Simulation summary

crystal	space group	system	functional	remark	computed energy band gap [eV]	lab value
Nb2O5	P2/m	-	PBEsol	-	1.67	band gap = 3.1 eV (monoclinic, powder, diffuse reflectance spectroscopy)
GeBi$_2$Sb$_2$Te$_7$	P-3m1, trigonal	-	HSE06@PBE	doubtful: the step to a band edge, which was taken from another method's bands, may not hold here	0.44	-
Ba$_4$ZrTiSn$_2$O$_{12}$	I4/mmm, tetragonal	+2% biaxial strain in (100), no Poisson relaxation	r²SCANh	-	3.15	-
brucite-type CdH$_2$O$_2$	-	-	revTPSS	-	1.74	CdH2O2 (P-3m1): band gap = 4.45 eV (nanostructure, 40 nm, optical absorption)